Computed values

Ca₁₂Al₁₄O₃₃ (C12A7) (I-4) by optB86b-vdW → a-axis lattice constant 12.035 Å, unit-cell parameter c 11.934 Å
iron germanide (Fe₂Ge₃) (P-4c2) by B3LYP → computed smallest direct band-gap energy E_g,dir 0.33 eV
pseudo-hollandite TlCr₅Se₈ by r2SCAN+D4 → magnetization M 1.1 μ_B/atom
LaVO₄ (lanthanum vanadate) (P2₁/c) by vdW-DF-cx → a-axis lattice constant 6.684 Å, lattice parameter b 7.255 Å, unit-cell parameter c 8.352 Å, β 125.76 degrees [experiment: b = 7.281, c = 6.722 Å (monoclinic (monazite type), powder, P21/n setting, XRD reference data, on the paper's own axes)]
Pb₂(VO)₃(SeO₃)₅ (Pnma) by DFT-r2SCAN → volume per atom 15 Å³/atom [experiment: volume 14.74 Å³/atom (293 K, diffraction)]
thortveitite-type manganese pyrophosphate (C2/m) by PBE0 → ion-clamped dielectric constant 2.88
chalcopyrite lithium gallium telluride by HSEsol → computed energy band gap 2.5 eV [experiment: band gap 2.31 eV (chalcopyrite)]
Cs₂HfF₆ (cesium hexafluorohafnate) (P-3m1) by SCAN → E_f -3.7 eV/atom